## VNiO₄ in Imma, -2.4% biaxial strain parallel to (001)
r²SCAN results
atomic volume: 9.4 A^3/atom

## VCuO₃ in Im3̄
r²SCAN results
near-Fermi-level density of states (DOS, window half-width ≈ 0.4 eV): 0.499 states/eV per atom

## tetragonal BiOBr in P4/nmm, -1.5% biaxial strain in the (001) plane
MN15 results
calculated minimum vertical band gap: 5.122 eV
median optical excitation energy: 8.329 eV
experimental value: unstrained BiOBr (P4/nmm): smallest direct gap = 3.0 eV (293 K, optical absorption)

## Co₇Ti₃ in C2/m, at p = 10 GPa
r²SCAN results
largest Ti–ligand distance in the first coordination shell: 2.784 Å
(V − V_0)/V_0: -4.023 %

## W3NbS2Se4Te2 in P3m1
r2SCAN+D3(BJ) results
near-Fermi-level density of states (DOS, window half-width ≈ 0.4 eV): 0.310 states/eV per atom

## ZrSn₂O₄ in P4₂/mbc
r2SCAN+D3(BJ)-ATM results
atomic volume: 17.2 A^3/atom

## C₁₀H₁₂Br₂CuN₄O₂ in P1̄
HSE06+D3(BJ) results
atomic volume: 10.7 A^3/atom
experimental value: volume = 10.84 Å³/atom (123 K, diffraction)

## Ga4Al4AsPSb6 in Cm, at 3 GPa
PBEsol results
near-Fermi-level density of states (DOS, window half-width ≈ 0.4 eV): 0.058 states/eV per atom

## Zn₂Cd₂KAs₃ in R3̄m
r2SCAN-L results
remark: doubtful: it includes the strain energy of another functional's geometry
formation energy from the elements: -0.34 eV atom⁻¹

## BiYK₂S₄ in P2/m
LDA results
remark: doubtful
directionally averaged hole effective mass (harmonic mean): 0.891 mₑ

## Ti4GaSn in P-6m2, +1% biaxial strain in the (0001) plane, other dimensions held
MS-PBEl results
near-Fermi-level density of states (DOS, window half-width ≈ 0.2 eV): 0.979 states/eV per atom
E(ε) − E(0): 3.417 meV/atom
average in-plane normal stress (+ tensile, − compressive): 3.293 GPa

## silver tantalate in C2/m
PBE0 results
calculated minimum vertical band gap: 4.331 eV
median optical excitation energy: 9.830 eV

## stannite-type InMn₂CuSe₄ in I4̄2m, uniaxial [110] strain of +0.5%
MACE-MPA-0 (machine-learned potential) results
atomic volume: 25.7 A^3/atom

## Cu₂USi₂ in P4/nmm, +3% biaxial strain parallel to (100)
HSE06 results
calculated band gap: 0.00 eV
experimental value: unstrained Cu2USi2 (I4/mmm): band gap = 0 eV (a metal, no gap)

## copper germanium telluride in Imm2, uniaxial [001] strain of +1%
r²SCAN results
largest Ge–ligand distance in the first coordination shell: 2.714 Å

## RuMo₄Ti in C2/m
r²SCAN results
calculated density: 9.601 g cm⁻³
average nearest-neighbor distance: 2.681 Å
unit cell dimension a: 9.856 Å
unit-cell edge length b: 3.137 Å
unit-cell parameter c: 6.289 Å
β (conventional cell): 108.6 deg

## BiPbAu in P3m1, -1% biaxial strain parallel to (0001)
PBEsol results
atomic volume: 27.9 A^3/atom

## FeRuMg₂O₆ in R3, R3 ordering, 54% unlike pairs
r²SCAN results
remark: doubtful: the cells may be in different spin or electronic states, so their differences needn't come from the stated change
total energy with respect to the R3 configuration with 100% unlike-atom pairs: -77.74 meV/atom

## In₅BP₄Sb₂ in Cm
MACE-MPA-0 (machine-learned potential) results
atomic volume: 26.6 A^3/atom

## Cu₃AsS₄ in P4̄3m
PBEsol results
formation energy from the elements: 0.00 eV atom⁻¹
experimental value: Cu3AsS4 (enargite, Pmn21): formation enthalpy = -179 kJ/mol (298.15 K)

## tantalum oxide tribromide in Aem2
r2SCAN+D3(BJ) results
remark: doubtful: the result may have an error that comes from the set-up or the analysis
electron effective mass m*: 1.79 mₑ

## Cd₆Hg₂S₇Se in P3m1
GLLB-SC results
calculated band gap: 1.13 eV

## Cd₅HgS₄Te₂ in P3m1
r²SCAN results
formation energy from the elements: -0.60 eV atom⁻¹

## CuHfGe in P6₃/mmc
PET-OMat-S (machine-learned potential) results
formation energy from the elements: -0.44 eV atom⁻¹